Q: What does GGA-PBE give for orthorhombic B2CoFe (space group Pmn21)?
A: The volume is 7.9 Å³/atom.

Task: estimate the PBE+D3(BJ) result for monoclinic ordered Sn0.5Ge0.5S2 (space group P2/m) ([010]–[001] shear strain: +4.5%).
Answer: mean distance to the nearest neighbour 2.442 Å, shortest distance from Sn to its first shell of neighbours 2.524 Å and longest distance from Sn to its first shell of neighbours 2.587 Å

Task: estimate the MACE-MPA-0 (machine-learned potential) result for Ti2N2O (space group Cmc21).
Answer: volume 16.9 Å³/atom

Task: estimate the GGA-PBE result for orthorhombic InPd2Sb (space group Pmma) (+2% (010) biaxial strain).
Answer: volume 21.1 Å³/atom

Task: estimate the r2SCAN+D3(BJ) result for tellurantimony (antimony tritelluride).
Answer: volume 32.7 Å³/atom
As measured, it has a volume of 31.24 Å³/atom (diffraction).

Q: What does GFN1-xTB (tight binding) give for orthorhombic ordered Si0.1Ge0.9 (space group Imm2) (-1% (100) biaxial strain)?
A: The volume is 23.8 Å³/atom.

Q: What does GGA-PBEsol give for trigonal Ag9Pd5 (space group P3m1)?
A: The density is 11.26 g/cm³, the mean distance to the nearest neighbour is 2.788 Å, the lattice constant a is 2.805 Å, the lattice constant c is 32.52 Å and the mean distance from the Pd site to its first shell of neighbours is 2.785 Å.

Task: estimate the vdW-DF-cx result for tetragonal LaGe2 (lanthanum digermanide) (space group I4/mmm) (remark: doubtful: it includes the strain energy of another functional's geometry).
Answer: formation energy -0.46 eV/atom

Q: What does r²SCAN give for K2LiFeF6 (space group P-3m1)?
A: The net magnetic moment is 0.50 μB/atom.

Q: What does PBE+D3(BJ) give for monoclinic InS (indium(II) sulfide) (space group C2/m)?
A: The volume is 23.0 Å³/atom.
When InS (Pnnm) is measured, the volume is 23.29 Å³/atom (diffraction).

Task: estimate the GGA-PBEsol result for CuAlC2O6 (space group R-3) (-0.75% biaxial strain in the (0001) plane).
Answer: lowest optical phonon at the zone centre (negative if imaginary) 100.6 cm⁻¹

Q: What does GGA-PBE give for orthorhombic ordered W0.5Mo0.5Si2 (space group Cmme)?
A: The volume is 13.7 Å³/atom.

Q: What does rev-vdW-DF2 give for hexagonal boron nitride (uniaxially strained by +2% along [1-100]) (remark: without LO-TO splitting)?
A: The highest zone-center phonon frequency is 1318 cm-1.
When unstrained BN (hexagonal, AA' stacking, P63/mmc) is measured, the highest zone-centre phonon is 1367 cm⁻¹ (infrared spectroscopy).

Task: estimate the GGA-PBE result for RhPtPb4 (space group I422) (remark: without LO-TO splitting).
Answer: highest zone-center phonon frequency 135 cm-1

Q: What does LAK give for rhombohedral C4CrHfNb2 (space group R3m) (remark: doubtful: the run may have ended in a false, metastable or unconverged electronic or spin state)?
A: The density of states within about 0.2 eV of the Fermi level is 0.611 states/eV per atom, the spin polarisation near the Fermi level is -5.94 % and the largest spin moment on one atom is 0.265 μB.

Q: What does DFT-LDA give for ReTe2 (space group Pa-3) (remark: doubtful)?
A: The density of states within about 0.4 eV of the Fermi level is 1.026 states/eV per atom.

Q: What does DFT-LDA give for rhombohedral KS2Sb (space group R-3m)?
A: The volume is 24.8 Å³/atom.

Task: estimate the GGA-PBE result for tetragonal ordered Zr0.5Hf0.5O2 (space group P-4m2).
Answer: lattice constant a 3.612 Å, lattice constant c 5.262 Å, density 8.074 g/cm³, mean distance to the nearest neighbour 2.076 Å, shortest distance from Zr to its first shell of neighbours 2.079 Å and longest distance from Zr to its first shell of neighbours 2.079 Å

Q: What does PET-MAD-S 1.6 (machine-learned potential) give for orthorhombic nickel monosilicide (space group Pnma) (-1% (001) biaxial strain)?
A: The volume is 11.8 Å³/atom.
When unstrained NiSi (Pnma) is measured, the volume is 12.15 Å³/atom (diffraction).

Task: estimate the r²SCAN result for monoclinic K4Ni2O6V (space group C2/m).
Answer: net magnetic moment 0.08 μB/atom

Task: estimate the DFT-LDA result for Ge11C (space group P3m1).
Answer: formation energy 0.24 eV/atom

Q: What does HSE06@PBE give for monoclinic ordered GeS0.5Se0.5 (space group P21/m) (+3.6% (001) biaxial strain)?
A: The calculated band gap is 1.63 eV.
When unstrained GeS0.5Se0.5 (alloy, Pnma) is measured, the band gap is 1.38 eV (polarised absorption and photoreflectance).

Q: What does DFT-LDA give for NiAs-type AlAs (space group P63/mmc)?
A: The density of states within about 0.2 eV of the Fermi level is 0.199 states/eV per atom and the mean Fermi velocity is 6.729 10⁵ m/s.

Q: What does GW (G0W0@PBE) give for Al3P2As (space group P3m1)?
A: The calculated smallest direct gap is 3.042 eV.